Calculated properties

We ran GGA-PBEsol on Ti2Pd2GaBi [I-42d] and found that its bulk modulus is 125 GPa. When Sc8RuCu2 [C2/m] is calculated with PET-OMAD-S (machine-learned potential), the lowest optical phonon at the zone centre (negative if imaginary) is 76.59 cm⁻¹. When the (001) InSnI3 surface [C2/m] (11.6 Å film) is calculated with DFT-LDA, the electron affinity is 4.0 eV. We ran HSE06 hybrid DFT on Sb substituting for Se (site 3 of 3) in BaSe3 [Pc] (1 in 24) and found that its calculated widest gap near the Fermi level is 1.007 eV and its calculated gap between filled and empty levels is 0.000 eV. Experimentally, undoped BaSe3 (P-421m) has a band gap of 1.6 eV (powder, optical absorption edge). We ran TM on neutral antisite gold on the platinum sublattice in Sc3Pt2Au [P4/mmm] (24-atom cell, from the pure elements) (remark: doubtful: it includes the strain energy of another functional's geometry) and found that its formation energy is 0.8 eV. When the (100) LaPtAlSi2 surface [I4mm] (8.7 Å film) is calculated with rev-vdW-DF2, the density of states within about 0.2 eV of the Fermi level is 0.406 states/eV per atom. When a neutral Ni vacancy in MgRuNiGa [F-43m] (32-atom cell, from the pure elements) is calculated with GGA-PBEsol (remark: doubtful), the formation energy is 1.2 eV. When a sheet of InGaS3 [Cmc21] (2 layers) is calculated with HSE06+D3(BJ), the calculated band gap is 3.0 eV. As measured, bulk InGaS3 (P61) has a band gap of 2.73 eV (imaging spectroscopic ellipsometry). We ran r2SCAN meta-GGA on Al substituting for Si in ZrCoSi [P4/nmm] (1 in 8) and found that its lattice constant a is 3.757 Å, its lattice constant c is 6.404 Å, its mean distance from the doped site to its 4 nearest neighbours is 2.369 Å and its change in volume per atom is 1.104 %. We ran r2SCAN meta-GGA on the (010) surface of Hf2NiGe2 [C2/m] (5.9 Å film) and found that its density of states within about 0.2 eV of the Fermi level is 0.777 states/eV per atom. We ran r2SCAN meta-GGA on the (110) surface of ZrAg5 [C2/m] (11.0 Å film) and found that its density of states within about 0.2 eV of the Fermi level is 0.483 states/eV per atom. We ran MS-PBEl on the (100) ordered Si0.5Ge0.5 surface [C2] (12.3 Å film, hydrogen-capped) and found that its calculated band gap is 1.5 eV. In the lab, Si0.5Ge0.5 (alloy, amorphous) shows an optical gap of 1.45 eV (film, hydrogenated a-Si,Ge:H, about 50 at.% Ge, glow discharge, Tauc plot). When the (10-11) BaCa2Mg2Sn2 surface [R-3m] (8.7 Å film) is calculated with HISS (remark: doubtful: it includes the strain energy of another functional's geometry), the surface energy is 0.8 J/m2. When ordered Ba0.5Sr0.5WO4 [I-4m2] is calculated with r²SCAN+rVV10, the calculated smallest direct gap is 5.110 eV. When a neutral missing fluorine atom in LiTl2GaF6 [P-3m1] (30-atom cell) is calculated with GGA-PBEsol, the net spin moment of the cell is 1 μB and the largest spin moment on one atom is 0.126 μB. We ran MACE-MPA-0 (machine-learned potential) on a substitutional germanium impurity at the tin site in Zr3SnN [Cmcm] (1 in 6) and found that its substitution energy is -0.5 eV. We ran r2SCAN meta-GGA on the (001) ordered PbSe0.5Te0.5 surface [P4/nmm] (12.6 Å film) and found that its surface energy is 0.2 J/m2. When the (101) Sr4IrAu surface [P4/mmm] (8.5 Å film) is calculated with GGA-PBEsol, the surface energy is 0.5 J/m2. When the (11-20) KScSeTe surface [R3m] (6.1 Å film) is calculated with HSE03, the calculated band gap is 1.7 eV. We ran r2SCAN meta-GGA on CaF2 (calcium fluoride) [P-62m] and found that its lattice constant a is 6.008 Å and its lattice constant c is 3.490 Å. We ran r2SCAN meta-GGA on the (11-20) surface of Ti2Cr2CN3 [R-3m] (7.4 Å film) and found that its net magnetic moment is 0.5 μB/atom. We ran r2SCAN meta-GGA on a neutral Ag-on-Au antisite (next to 4 Ag and 8 Au) in Au4Ag [I4/mmm] (25-atom cell) and found that its mean outward shift of the defect site's first shell of neighbours is -0.003 Å and its largest shift of a host atom is 0.013 Å. When a neutral missing aluminum atom (3-fold site) in Ba4SrGaAl5 [P-6m2] (33-atom cell, from the pure elements) is calculated with r²SCAN+D4, the formation energy is 1.1 eV. We ran r2SCAN meta-GGA on the (11-20) ordered In0.25Al0.75Sb surface [R3m] (11.1 Å film) and found that its calculated smallest direct gap is 1.172 eV. When a substitutional arsenic impurity at the carbon site in B6C [R-3m] (1 in 8) is calculated with PET-OMAD-S (machine-learned potential), the substitution energy is -0.3 eV. When ordered In0.8Ga0.2P0.4As0.6 [P1] is calculated with HSE06 hybrid DFT, the calculated widest gap near the Fermi level is 0.741 eV and the calculated gap between filled and empty levels is 0.741 eV. We ran r2SCAN meta-GGA on LaY2Pd9 [P4/mmm] and found that its density of states within about 0.4 eV of the Fermi level is 0.395 states/eV per atom. When a substitutional hydrogen impurity at the oxygen site in alpha-titanium(III) oxide (16.7% H) is calculated with GGA-PBEsol (remark: doubtful: the average over energy may be far from the value at the Fermi level itself, and can even change the other way), the density of states within about 0.4 eV of the Fermi level is 0.510 states/eV per atom. When a substitutional zirconium impurity at the hafnium site in ScHfTe4 [P2/m] (1 in 4) is calculated with GAM, the density of states within about 0.4 eV of the Fermi level is 0.412 states/eV per atom. We ran HSE06 hybrid DFT on the (0001) Zn6InGa8 surface [R-3] (9.4 Å film) (remark: doubtful: it includes the strain energy of another functional's geometry) and found that its surface energy is 0.5 J/m2. When the (001) TaW3Mo8 surface [Immm] (4.7 Å film) is calculated with WC (remark: doubtful), the density of states within about 0.2 eV of the Fermi level is 1.896 states/eV per atom. We ran TM on Ti3MoRh [Cmcm] and found that its density of states within about 0.2 eV of the Fermi level is 1.005 states/eV per atom.